Task: estimate the HSE06@PBE result for the (100) face of tetragonal LaSi2NbO8 (space group #119) (slab thickness = 3.4 Å).
Answer: calculated band gap 3.49 eV

Q: What does PBE+D3(BJ) give for a free-standing 2D crystal of monoclinic SnHfS2Se2 (space group #8) (2 layers thick)?
A: The calculated band gap is 0.00 eV.

Q: What does HSEsol give for diamond cubic Si (space group #227)?
A: The calculated band gap is 1.13 eV.
Experiment gives it a band gap of 1.1 eV (bulk).

Q: What does DFT-PBEsol give for In2Al3P2As3 (space group R3m)?
A: The calculated band gap is 0.87 eV.

Task: estimate the DFT-HSE06 result for BSb (space group F-43m).
Answer: calculated band gap 1.28 eV

Q: What does revPBE give for the (11-20) surface of Zn4S3Se (space group P3m1) (9.6 Å film)?
A: The calculated band gap is 2.51 eV.

Q: What does HSE06@PBE give for a sheet of InGa3Se4 (space group Cm) (1 layer)?
A: The calculated band gap is 2.59 eV.

Task: estimate the HSE06+D3(BJ)-ATM result for trigonal Zn2CdMg3O6 (space group #156).
Answer: calculated band gap 3.20 eV

Q: What does r2SCAN+rVV10 give for PdIr3Si8 (space group Cmmm)?
A: The calculated band gap is 0.00 eV.

Q: What does PBE0@PBE give for the (010) face of monoclinic ordered AlP0.25As0.75 (space group #8) (slab thickness = 7.9 Å)?
A: The calculated band gap is 3.15 eV.

Q: What does GFN1-xTB (tight binding) give for monoclinic PtSnZr2S8 (space group #12) (remark: doubtful: it relaxed to a cell whose proportions differ from the given one's by over 8%)?
A: The calculated band gap is 0.53 eV.

Q: What does DFT-PBEsol give for the (11-20) face of trigonal HfBaS3 (space group #156) (slab thickness = 6.7 Å)?
A: The calculated band gap is 2.00 eV.

Task: estimate the PBE+D3(BJ) result for the (11-20) face of rhombohedral ordered Cd0.5Zn0.5S0.5Se0.5 (space group #160) (slab thickness = 8.0 Å).
Answer: calculated band gap 1.86 eV
In the lab, Cd0.5Zn0.5S0.5Se0.5 (wurtzite, P63mc) shows a band gap of 2.45 eV (film, 300 K, optical transmission).

Task: estimate the DFT-PBEsol result for the (100) face of rutile HfO2 (slab thickness = 9.7 Å).
Answer: calculated band gap 4.04 eV
Experiment gives bulk HfO2 (monoclinic, P21/c) a band gap of 5.7 eV.

Q: What does PBE+rVV10L give for a sheet of SnBiSbTe4 (space group R3m) (2 layers)?
A: The calculated band gap is 0.44 eV.

Task: estimate the r2SCAN+D3(BJ) result for monoclinic ordered Hf0.6Zr0.4S1.8Se0.2 (space group #8).
Answer: calculated band gap 1.06 eV

Q: What does HSE06@PBE give for the (100) face of tetragonal ordered Na0.5Li0.5GaTe2 (space group #82) (slab thickness = 16.9 Å)?
A: The calculated band gap is 2.27 eV.

Q: What does rev-vdW-DF2 give for the (11-20) face of trigonal YLaO3 (space group #156) (slab thickness = 3.8 Å)?
A: The calculated band gap is 2.62 eV.

Q: What does PBEsol+D3(BJ) give for the (010) surface of Mg2ZnO3 (space group Immm) (6.4 Å film)?
A: The calculated band gap is 2.52 eV.

Q: What does DFT-PBE give for Ga4Al2SbPAs4 (space group C2)?
A: The calculated band gap is 0.69 eV.

Task: estimate the DFT-HSE06 result for cubic Cu2Ni (space group #225).
Answer: calculated band gap 0.00 eV

Task: estimate the DFT (LDA) result for tetragonal PbF4 (space group #139).
Answer: calculated band gap 2.03 eV

Q: What does HSE03 give for the (100) face of tetragonal Sn4PbSe5 (space group #139) (slab thickness = 8.5 Å)?
A: The calculated band gap is 1.13 eV.

Q: What does DFT-PBE give for In3GaO6 (space group R3)?
A: The calculated band gap is 1.14 eV.

Task: estimate the HSE06@PBE result for Mg5ZnO6 (space group C2/m).
Answer: calculated band gap 5.32 eV

Q: What does DFT-HSE06 give for the (11-20) face of trigonal InLiTe2 (space group #156) (slab thickness = 9.2 Å)?
A: The calculated band gap is 1.83 eV.
Experiment gives bulk InLiTe2 (tetragonal, I-42d) a band gap of 1.5 eV (direct).

Task: estimate the PBE+D3(BJ) result for orthorhombic ZnSn3O4 (space group #25).
Answer: calculated band gap 0.56 eV

Q: What does HSE06@PBE give for the (110) face of zinc-blende ZnTe (slab thickness = 10.9 Å)?
A: The calculated band gap is 2.40 eV.
In experiments on bulk ZnTe (F-43m), the band gap is 2.39 eV (2 K).

Task: estimate the HSE06@PBE result for the (010) face of orthorhombic InAgS2 (space group #33) (slab thickness = 4.1 Å).
Answer: calculated band gap 3.02 eV
Experiment gives bulk InAgS2 (Pna21) a band gap of 1.98 eV (300 K, polarized electroreflectance).

Q: What does DFT-r2SCAN give for the (110) face of cubic InAu2Lu (space group #225) (slab thickness = 9.8 Å)?
A: The calculated band gap is 0.00 eV.

Task: estimate the WC result for the (001) surface of Cd (space group I4/mmm) (10.1 Å film).
Answer: calculated band gap 0.00 eV
Measurements on bulk Cd (P63/mmc) find a band gap of 0 eV (a metal, no gap).

Q: What does PBE+D3(BJ) give for the (111) face of antifluorite Rb2Se (slab thickness = 9.2 Å)?
A: The calculated band gap is 1.71 eV.